First-principles data

Within HSE06, C8H24N7Ta (C2/m) is found to have a theoretical E_gap of 3.08 eV.

Within HSE06, Ba3BeZr6Cl18 (R-3c) is found to have a theoretical E_gap of 1.69 eV.

Cs3AcO3 (Imma) was studied in HSE06, where its theoretical E_gap equals 2.45 eV.

RbSrCrCl6 (P-31c) was studied in r²SCAN+U+rVV10, where its theoretical E_gap equals 3.11 eV.

Within HSE06, PaGeV2O8 (Cmm2) is found to have a theoretical E_gap of 1.99 eV.

Ba2AlF7 (C2/c) was studied in HSE06, where its theoretical E_gap equals 8.83 eV.

Ti2PtAuAl2 (P-6m2) was studied in r²SCAN, where its theoretical E_gap equals 0.00 eV.

Ga3Sn4 (C2/m) was studied in r²SCAN, where its theoretical E_gap equals 0.00 eV.

Within HSE06, TaVO5 (P21/c) is found to have a theoretical E_gap of 3.62 eV.

Within r²SCAN, Ti4RhPd3 (P4/mmm) is found to have a theoretical E_gap of 0.00 eV.

Within HSE06, VMoF6 (R-3) is found to have a theoretical E_gap of 2.67 eV.

C2O2Cl4 (P21/c) was studied in HSE06, where its theoretical E_gap equals 6.33 eV.

Ni2InO4 (Fd-3m) was studied in HSE06, where its theoretical E_gap equals 0.00 eV.

Within HSE06, LiHgCl3 (Cmc21) is found to have a theoretical E_gap of 3.23 eV.

Within r²SCAN, K2AsOF5 (I4mm) is found to have a theoretical E_gap of 4.29 eV.

GeAsP (P1) was studied in HSE06, where its theoretical E_gap equals 0.68 eV.

Ag3Ru(NH3)6(CN)6·2H2O (P-1) was studied in HSE06, where its theoretical E_gap equals 2.37 eV.

K2ReO4 (C2/m) was studied in HSE06, where its theoretical E_gap equals 2.19 eV.

CoRh2Te2 (Ibam) was studied in HSE06, where its theoretical E_gap equals 0.00 eV.

Within r²SCAN+rVV10, K(NH3)2NH2 (C2221) is found to have a theoretical E_gap of 3.00 eV.

Within r²SCAN, CuAmOS (P4/nmm) is found to have a theoretical E_gap of 0.00 eV.

Within HSE06, GaAlO3 (R32) is found to have a theoretical E_gap of 6.03 eV. As measured, GaAlO3 (alloy, R-3c) has a band gap of 6.45 eV (film, XPS energy-loss onset).

YAcW2N6 (C2/c) was studied in HSE06, where its theoretical E_gap equals 3.32 eV.

CaHfSb2 (R3m) was studied in HSE06, where its theoretical E_gap equals 0.00 eV.